Computed values

1. monoclinic BiScSe3 (P21/m): PET-OMAD-S (machine-learned potential) frequency of the lowest Γ-point optical mode (negative values denote imaginary frequencies) 36.76 cm^-1
2. AlB2-type ScB2 (P6/mmm): DFT-LDA volume per atom 10 Å³/atom [measured: volume = 10.08 Å³/atom (diffraction)]